Computed values

## Lu2TiAl3 (R-3m)
DFT-r2SCAN results
V/N: 19.9 A^3/atom

## rubidium lanthanum selenide RbLaSe₂ (R3̄m, No. 166)
DFT-PBE results
V/N: 34.7 A^3/atom
measured: volume 33.60 Å³/atom (153 K, diffraction)

## scandium zirconium oxide Sc₄Zr₃O₁₂ (R3, No. 146)
DFT-PBE results
V/N: 11.9 A^3/atom

## Cs5BrCl4 (Cmm2)
DFT-PBE results
V/N: 79.3 A^3/atom

## yttrium beryllium fluoride YBe₂F₇ (Cmmm, No. 65)
DFT-PBE results
V/N: 21.5 A^3/atom

## thallium cadmium tin selenide Tl₂CdSnSe₄ (C2/c, No. 15)
r2SCAN+rVV10 results
V/N: 29.9 A^3/atom

## Sc2Ni2Si (Immm)
DFT-r2SCAN results
V/N: 15.3 A^3/atom

## zirconium boride ZrB (Pnma, No. 62)
DFT-PBE results
V/N: 13.6 A^3/atom

## iron silicide Fe₃Si (Pm3̄m, No. 221)
DFT-r2SCAN results
V/N: 11.6 A^3/atom
measured: Fe3Si (Fm-3m): volume 11.24 Å³/atom (diffraction)

## thorium iridium iodide ThIrI (P4/nmm, No. 129)
r2SCAN+rVV10 results
V/N: 29.1 A^3/atom

## AgSbBr4 (I-4m2)
r2SCAN+rVV10 results
V/N: 30.5 A^3/atom

## cesium thallium bismuth bromide Cs₂TlBiBr₆ (R3̄, No. 148)
r2SCAN+rVV10 results
V/N: 40.0 A^3/atom